[DFT (r2SCAN)] La2TaNbO8 (No. 2), on the lattice of Lu2TaNbO8: nearest-neighbor distance averaged over all atoms = 1.949 Å, avg. NN distance at the La site (8 neighbors) = 2.365 Å
[hybrid DFT (HSE06)] Cd2Zn4STe2Se3 (No. 8): minimum first-shell coordination distance d_min of S = 2.345 Å, longest S–neighbour distance in the first coordination sphere = 2.561 Å
[hybrid DFT (HSE06)] KLiSe (No. 129) (remark: doubtful: it includes the strain energy of another functional's geometry): ΔHf = -1.34 eV/atom
[hybrid DFT (HSE06)] Zr27O49 (P3m1): computed bandgap = 0.41 eV
[hybrid DFT (HSE06)] ordered W0.625Mo0.375 (No. 123): computed bandgap = 0.00 eV
[DFT (r2SCAN)] ordered Ge2.5Si2.5C2 (No. 160), at 6 GPa: density of electronic states g(E) within roughly 0.4 eV on either side of the Fermi level = 0.170 states/eV per atom
[HSE06+D3(BJ)] GeH3BCl5PPb (No. 11), at 1 GPa: computed bandgap = 1.88 eV
[rVV10] C6H4BrNO (P21), at 2 GPa: V/N = 10.4 Å^3/atom; vs measured: C6H4BrNO (P21) at ambient pressure: volume 11.84 Å³/atom (100 K, diffraction)